DFT results

V2MoRh [P4/mmm] was studied in DFT-PBEsol, where its volume equals 13.6 Å³ per atom.
Within rVV10, Au2Bi2O2SSe [P4mm] is found to have a volume of 19.3 Å³ per atom.
Within DFT-r2SCAN, La2C2SO [Cm] is found to have a volume of 21.1 Å³ per atom.
Within r²SCAN+D3(BJ)-ATM, KYO2 [P6_3/mmc] is found to have a volume of 15.9 Å³ per atom.
Within DFT-PBEsol, AuLiCuPSe4 [I-4] (+1.5% uniaxial strain along [001]) is found to have a volume of 21.8 Å³ per atom.
Ti2PtS4Se2 [P3m1] was studied in r²SCAN+rVV10, where its volume equals 20.3 Å³ per atom.
Within DFT-PBEsol, In5P2N2Sb [Cm] is found to have a volume of 22.2 Å³ per atom.
Within HSE06+D3(BJ), H3BOF4 [P-1] (under an applied pressure of 3 GPa) is found to have a volume of 8.2 Å³ per atom. As measured, H3BOF4 (P-1) at ambient pressure has a volume of 9.84 Å³/atom (diffraction).